Cs2Ge2S5 (C2/c): theory against experiment

Volume: calculated: r²SCAN+rVV10 31.06 Å³/atom | expt.: 31.46 Å³/atom (294 K, diffraction)